DFT results

HSE06+D3 gives γ-H₄NBr a mass density of 2.419 g/cm^3, a ⟨d_NN⟩ of 1.254 Å, a lattice constant a of 5.720 Å, a lattice parameter c of 4.110 Å and an average distance from Br to its 4 nearest neighbors of 2.366 Å. As measured, it has a = 4.034 Å (tetragonal CsCl type, below -38 C). As measured, H4NBr (cubic, Pm-3m) has a density of 2429 kg/m³ (298 K). r2SCAN gives InGaSc₂N₄ [R3m, #160] a mass density of 4.915 g/cm^3, a ⟨d_NN⟩ of 2.047 Å, a lattice constant a of 3.407 Å, a lattice parameter c of 33.31 Å and a mean bond length between the Sc site and its 4 nearest neighbours of 2.094 Å. r2SCAN predicts that MgZn₂Sb₂ [P-3m1, #164] has a mass density of 5.648 g/cm^3, a ⟨d_NN⟩ of 2.770 Å, a lattice constant a of 4.333 Å, a lattice parameter c of 7.208 Å and a mean bond length between the Sb site and its 7 nearest neighbours of 2.852 Å. r2SCAN predicts that A15 Ta₃Sn has a mass density of 14.80 g/cm^3, a ⟨d_NN⟩ of 2.726 Å, a lattice constant a of 5.295 Å and an average distance from Ta to its 14 nearest neighbors of 3.077 Å. In experiments on it, a = 5.278 Å (X-ray diffraction).